r2SCAN+rVV10 gives ordered InAs₀.₂₅P₀.₇₅ in Amm2, #38 a volume of 26.1 Å³/atom.

r2SCANh gives Zn₂Ti₃O₈ in P6₃mc, #186 a volume of 10.8 Å³/atom.

r2SCAN predicts that Mn3Co4Ga in I4/mmm has a volume of 11.4 Å³/atom.

r2SCAN predicts that Ti3GeO8 in P-43m has a volume of 9.3 Å³/atom.

r2SCAN gives Mg2Pd2Ga in Immm a volume of 17.3 Å³/atom.

r2SCAN gives glaserite-type K₃ScV₂O₈ a volume of 15.2 Å³/atom. Experiment gives it a volume of 15.36 Å³/atom (293 K, diffraction).

r2SCAN predicts that CaSnF₄ in P4/nmm, #129 has a volume of 14.9 Å³/atom.

r2SCAN gives MgZrAl₂ in P4/mmm, #123 a volume of 18.3 Å³/atom.

r2SCAN gives ordered GaSb₀.₅P₀.₅ in I4̄2d, #122 a volume of 24.1 Å³/atom.

r2SCAN gives In₅P₃S₃ in Cm, #8 a volume of 26.5 Å³/atom.

r2SCAN predicts that PrLuSe₃ in Cmcm, #63 has a volume of 26.4 Å³/atom. When it is measured, the volume is 25.67 Å³/atom (193 K, diffraction).

r2SCAN predicts that ordered K₀.₅Li₁.₅Te in C2/m, #12 has a volume of 27.7 Å³/atom.

r2SCAN predicts that Sc₅Al₄ in P6₃/mcm, #193 has a volume of 20.4 Å³/atom.

r2SCAN predicts that Y₂MnFeO₆ in P2₁/c, #14 has a volume of 11.2 Å³/atom.

r2SCAN gives Sc₂InTe in R3̄m, #166 a volume of 25.2 Å³/atom.

r2SCAN predicts that Tb₂MgGe₃ in Pnma, #62 has a volume of 22.2 Å³/atom.

PBE0 predicts that Ca₅(BO₃)₃F in Cm, #8 has a volume of 12.7 Å³/atom. As measured, it has a volume of 12.59 Å³/atom (diffraction).

rev-vdW-DF2 gives anti-CdI2-type Ti2O in P-3m1 a volume of 12.1 Å³/atom.

HSE06+D3 predicts that K2Se2O7 in C2/c has a volume of 16.0 Å³/atom.

r2SCAN+U gives MgFeSiO4 in Pnma a volume of 10.7 Å³/atom.

r2SCAN predicts that TiMnSn₄ in P6₂22, #180 has a volume of 21.8 Å³/atom.

r2SCAN predicts that GdTa₃O₉ in P2₁/m, #11 has a volume of 12.6 Å³/atom.

r2SCAN+U predicts that La2MgMoO6 in P-1 has a volume of 12.7 Å³/atom.

r2SCAN gives In2SiO5 in I41/amd a volume of 13.1 Å³/atom.